Computed values

[PBE+D3(BJ)] Bi2S3Sb2Se3 [Cm]: length of lattice vector a = 18.66 Å, b-axis length = 4.013 Å, unit-cell edge length c = 6.952 Å, density = 6.393 g/cm³, mean nearest-neighbour (NN) spacing = 2.798 Å, conventional-cell β = 97.15 °
[DFT-PBEsol] O15Pb5Ti2Zr3 [Cm], Al_Pb defect (site 3 of 5), 1 of 5 replaced: length of lattice vector a = 17.22 Å, b-axis length = 5.711 Å, unit-cell edge length c = 7.152 Å, average nearest-neighbor distance at the 3-coordinate dopant site = 1.851 Å, relative change in volume per atom = -0.635 %
[DFT (r2SCAN)] CrReO4 [P-43m]: length of lattice vector a = 4.376 Å
[DFT-PBEsol] Ag3Sb [Pmm2]: length of lattice vector a = 3.247 Å, b-axis length = 4.664 Å, unit-cell edge length c = 4.984 Å; vs observed: a = 2.979, b = 4.813, c = 5.215 Å (diffraction, on the paper's own axes)
[DFT (r2SCAN)] MgCd2Zn2S5 [R3m]: length of lattice vector a = 7.948 Å, unit-cell edge length c = 49.23 Å
[DFT-PBE] WS2, V substituting for W in a sheet, 1 in 12: length of lattice vector a = 3.188 Å, thickness between the outermost atoms = 3.140 Å, average nearest-neighbor distance at the 6-coordinate dopant site = 2.370 Å, ΔA_atom/A_atom = 0.078 %
[DFT (r2SCAN)] rock-salt VC [Fm-3m], B substituting for C, 1 in 16: length of lattice vector a = 4.156 Å, average nearest-neighbor distance at the 6-coordinate dopant site = 2.119 Å, relative change in volume per atom = 0.523 %
[DFT (r2SCAN)] Mg3SSe2 [P-3m1], Al_Mg defect (next to 6 Se), 16.7% Al-doped: length of lattice vector a = 3.790 Å, unit-cell edge length c = 9.350 Å, average nearest-neighbor distance at the 6-coordinate dopant site = 2.683 Å, relative change in volume per atom = -0.117 %
[DFT-PBEsol] CdPbTe2 [R-3m], Br_Te defect, 1 of 14 replaced: length of lattice vector a = 4.423 Å, unit-cell edge length c = 21.17 Å, average nearest-neighbor distance at the 6-coordinate dopant site = 3.212 Å, relative change in volume per atom = 0.622 %
[DFT-PBE] Ge3Mo5 [I4/mcm]: length of lattice vector a = 9.892 Å, unit-cell edge length c = 4.994 Å; vs observed: a = 9.837, c = 4.973 Å (W5Si3 type)
[DFT-PBE] Mo2SSe2Te, 2D slab: length of lattice vector a = 6.588 Å, b-axis length = 6.853 Å, thickness between the outermost atoms = 3.794 Å
[DFT-PBEsol] O8Si3Ti [Immm], P_O defect (site 2 of 3), 1 of 24 replaced: length of lattice vector a = 5.434 Å, b-axis length = 6.043 Å, unit-cell edge length c = 7.017 Å, average nearest-neighbor distance at the 3-coordinate dopant site = 2.216 Å, relative change in volume per atom = 12.97 %
[DFT-PBE] beta-brass (CuZn) [Pm-3m]: length of lattice vector a = 2.966 Å, density = 8.203 g/cm³, mean nearest-neighbour (NN) spacing = 2.569 Å, mean interatomic distance between copper and its 8 nearest neighbouring atoms = 2.569 Å; vs observed: a = 2.946 Å (CsCl type), density = 8.32 g/cm³ (zhanghengite, calculated from X-ray cell)
[DFT-PBE] GaIn5P5Sb [P3m1], Sn_Ga defect, 1 of 4 replaced: length of lattice vector a = 4.266 Å, unit-cell edge length c = 20.86 Å, average nearest-neighbor distance at the 4-coordinate dopant site = 2.664 Å, relative change in volume per atom = 1.268 %
[DFT-PBEsol] TaNbN [P4/nmm]: length of lattice vector a = 3.120 Å, unit-cell edge length c = 7.924 Å
[DFT (r2SCAN)] AuKS [Cmcm]: length of lattice vector a = 6.318 Å, b-axis length = 7.849 Å, unit-cell edge length c = 6.673 Å, density = 5.381 g/cm³, mean nearest-neighbour (NN) spacing = 2.618 Å, closest atom–atom distance = 2.319 Å; vs observed: a = 6.304, b = 7.85, c = 6.52 Å (diffraction, on the paper's own axes)
[DFT (r2SCAN)] C54 Ge2Ti [Fddd], Hf_Ti defect, 8.33% Hf-doped: length of lattice vector a = 5.036 Å, b-axis length = 8.640 Å, unit-cell edge length c = 8.806 Å, average nearest-neighbor distance at the 10-coordinate dopant site = 2.828 Å, relative change in volume per atom = 0.826 %
[DFT-PBEsol] AlAs4Ga2In [Pm]: length of lattice vector a = 7.066 Å, b-axis length = 4.082 Å, unit-cell edge length c = 7.079 Å, conventional-cell β = 109.4 °
[DFT-PBEsol] C2HfSi [P63mc]: length of lattice vector a = 3.345 Å, unit-cell edge length c = 10.72 Å, density = 7.375 g/cm³, mean nearest-neighbour (NN) spacing = 1.945 Å, closest atom–atom distance = 1.852 Å
[PBE+D3(BJ)] Cl2I2MnPb [P2/m]: length of lattice vector a = 6.404 Å, b-axis length = 4.027 Å, unit-cell edge length c = 7.331 Å, density = 5.154 g/cm³, mean nearest-neighbour (NN) spacing = 2.744 Å, conventional-cell β = 91.16 °
[DFT-PBEsol] O2Si [P21]: length of lattice vector a = 4.983 Å, b-axis length = 8.322 Å, unit-cell edge length c = 5.069 Å
[DFT-PBEsol] AsAuClLi [Pmmn]: length of lattice vector a = 4.755 Å, b-axis length = 4.763 Å, unit-cell edge length c = 6.958 Å
[PBE+D3(BJ)] In4TeSe2S [P3m1], Bi substituting for S, 1 in 4: length of lattice vector a = 4.122 Å, unit-cell edge length c = 16.93 Å, average nearest-neighbor distance at the 3-coordinate dopant site = 2.848 Å, relative change in volume per atom = 2.841 %
[rVV10] O4TaW [P-6m2]: length of lattice vector a = 2.929 Å, unit-cell edge length c = 9.819 Å
[DFT-PBEsol] GaInN4ScY [P2/m]: length of lattice vector a = 5.640 Å, b-axis length = 3.205 Å, unit-cell edge length c = 5.661 Å
[DFT-PBE] GaInP2 [R3m], Sn_In defect (site 2 of 2), in-plane biaxial strain of -1%, (0001) orientation (pseudocubic {111}), 1-in-8 substitution: length of lattice vector a = 4.012 Å, unit-cell edge length c = 40.24 Å, average nearest-neighbor distance at the 4-coordinate dopant site = 2.556 Å, relative change in volume per atom = 0.480 %
[DFT-PBE] beta-LiPb [Pm-3m]: length of lattice vector a = 3.562 Å, density = 7.868 g/cm³, mean nearest-neighbour (NN) spacing = 3.085 Å, closest atom–atom distance = 3.085 Å; vs observed: a = 3.561 Å (B2)
[DFT-PBEsol] GeSi3W2 [Cmmm]: length of lattice vector a = 6.459 Å, b-axis length = 15.81 Å, unit-cell edge length c = 3.229 Å
[DFT-PBEsol] dhcp Co [P63/mmc]: length of lattice vector a = 2.456 Å, unit-cell edge length c = 7.960 Å, density = 9.418 g/cm³, mean nearest-neighbour (NN) spacing = 2.443 Å, closest atom–atom distance = 2.443 Å; vs observed: Co (hexagonal, P63/mmc): density = 8.9 g/cm³ (298 K)
[DFT-PBEsol] AlAs5Ga2In2 [Cm], Hg_In defect (site 1 of 2), 1 of 6 replaced: length of lattice vector a = 7.117 Å, b-axis length = 4.114 Å, unit-cell edge length c = 17.09 Å, average nearest-neighbor distance at the 4-coordinate dopant site = 2.582 Å, relative change in volume per atom = -0.486 %
[r²SCAN+D3(BJ)] HfTa2Te8Zr [P2/m], Nb_Ta defect (site 2 of 2), 1 of 4 replaced: length of lattice vector a = 6.628 Å, b-axis length = 3.825 Å, unit-cell edge length c = 13.57 Å, average nearest-neighbor distance at the 6-coordinate dopant site = 2.824 Å, relative change in volume per atom = -0.047 %
[DFT-PBEsol] AlAs6Ga4In [Cm], Ge_As defect (site 3 of 4), 1 of 18 replaced: length of lattice vector a = 7.030 Å, b-axis length = 12.15 Å, unit-cell edge length c = 7.043 Å, average nearest-neighbor distance at the 4-coordinate dopant site = 2.455 Å, relative change in volume per atom = 0.127 %